DFT results

Crystal	Symmetry	experimental value	Functional	Result
CuBe₂GaSe₄	I4̄2m	-	r2SCANh	theoretical smallest direct gap 2.80 eV; ρ_calc 5.01 g/cm^3; E_compound − E_competing phases 26 meV/atom
orthorhombic CaCl2	Pnnm	band gap = 10.5 eV (single crystal, XPS and quantum yield)	HSE06 hybrid DFT	theoretical smallest direct gap 7.03 eV
Cs₂PdSe₄	C2/m	-	r2SCAN+rVV10	theoretical smallest direct gap 1.11 eV
KLaS4	I-42d	-	HSE06 hybrid DFT	theoretical smallest direct gap 3.24 eV
GePN₃	P2₁	-	r2SCAN+rVV10	theoretical smallest direct gap 4.61 eV
CsPbBr₃	R3̄	CsPbBr3 (orthorhombic, Pnma): density = 4.87 g/cm³ (300 K)	HSEsol	theoretical smallest direct gap 4.27 eV; ρ_calc 4.46 g/cm^3; E_compound − E_competing phases 29 meV/atom
LaBr₃	R3̄	LaBr3 (P63/m): optical gap = 5.4 eV (10 K, synchrotron luminescence excitation spectra)	HSE06 hybrid DFT	theoretical smallest direct gap 5.38 eV
Zn4N2ICl	Pmn21	-	HSE06 hybrid DFT	theoretical smallest direct gap 3.43 eV
CuTaS3	Pnma	optical gap = 1.0 eV (roughly, at an unstated temperature, by diffuse reflectance, on a powder)	HSE06 hybrid DFT	theoretical smallest direct gap 1.30 eV; ρ_calc 5.60 g/cm^3; E_compound − E_competing phases -2 meV/atom
LiMg2AlTe4	I-4	-	HSEsol	theoretical smallest direct gap 3.03 eV; ρ_calc 3.97 g/cm^3
AlF₃	Cmmm	AlF3 (R-3c): band gap = 11.0 eV (approximate value)	r2SCAN meta-GGA	theoretical smallest direct gap 9.05 eV
SrLa₂Ga₂O₇	I4/mmm	-	PBE0	theoretical smallest direct gap 5.76 eV; ρ_calc 6.71 g/cm^3; E_compound − E_competing phases 43 meV/atom
ZnCoSeS	I2₁2₁2₁	-	r2SCAN meta-GGA	theoretical smallest direct gap 1.33 eV
CuCl₂	P4₂/mnm	-	r2SCAN+rVV10	theoretical smallest direct gap 1.08 eV
Na3NbO4	C2/m	density = 3.84 g/cm³ (form A, monoclinic, X-ray density, Z = 8, X-ray powder diffraction)	HSE06 hybrid DFT	theoretical smallest direct gap 5.70 eV; ρ_calc 3.84 g/cm^3; E_compound − E_competing phases -94 meV/atom
CsFeF₄	I4̄2m	-	HSE06 hybrid DFT	theoretical smallest direct gap 6.68 eV